Computed values

Compound, Space group, System, experiment, Functional, Remark, Result
PtHfS3Te, P3m1, "uniaxial ε_[0001] = +4.5%, ε_⊥ = 0", -, r2SCAN+rVV10, -, CBM effective mass 0.67 mₑ
Hg3Zn2Se5, Cm, -, -, HSE06, -, "a 14.03 Å; lattice constant b 4.219 Å; c-axis length 10.37 Å; calculated density 6.991 g/cc; average distance from each atom to its closest neighbor 2.531 Å; ∠(a, c) of the conventional cell 119.3 °"
HgNi2AgSc4, R-3m, -, -, BEEF-vdW, -, mean density of states in a window of roughly ±0.2 eV centred on E_F 0.803 states/eV per atom
NbPd6Cu, Cmmm, P4/mmm order, -, r²SCAN, -, volume 14.7 Å3/atom
NbRb2Br4I2, I4/mmm, -, -, r²SCAN, -, volume 36.5 Å3/atom
C12H12Br4CuN2, P-1, -0.8% biaxial strain in the (100) plane, "C12H12Br4CuN2 (P-1): a = 6.244, b = 7.459, c = 9.59 Å (single crystal, 120 K, single-crystal X-ray diffraction, on the paper's own axes)", r2SCAN+D3(BJ), -, a 6.791 Å; lattice constant b 7.436 Å; c-axis length 8.356 Å; calculated density 2.523 g/cc; average distance from each atom to its closest neighbor 1.314 Å; minimum distance from Cu to its nearest neighbors 2.421 Å
Ni3PdB2, Fmm2, +2% uniaxial deformation along [100], -, r²SCAN, -, a 4.479 Å; lattice constant b 7.185 Å; c-axis length 7.070 Å; calculated density 8.879 g/cc; average distance from each atom to its closest neighbor 2.143 Å; minimum distance from Ni to its nearest neighbors 2.121 Å
BiNa6K6P3, Cm, -, -, r²SCAN, -, enthalpy of formation -0.42 eV atom⁻¹
C6F15P, R-3, at 3 GPa, -, r2SCANh, -, "calculated direct gap E_g,dir 5.962 eV"
Au5Hf3, P4/mmm, -, -, r²SCAN, -, mean density of states in a window of roughly ±0.2 eV centred on E_F 0.486 states/eV per atom
Ba2RuPbS6, P4/mmm, at 4 GPa, -, r²SCAN, -, a 4.915 Å; c-axis length 9.862 Å; calculated density 5.404 g/cc; average distance from each atom to its closest neighbor 2.594 Å; minimum distance from Ru to its nearest neighbors 2.280 Å; distance from ruthenium to the furthest atom in its first coordination sphere 2.457 Å
GaInLa4N2, P-6m2, -, -, PBEsol, without LO-TO splitting, maximum zone-center phonon frequency (no LO-TO splitting) 301 cm^-1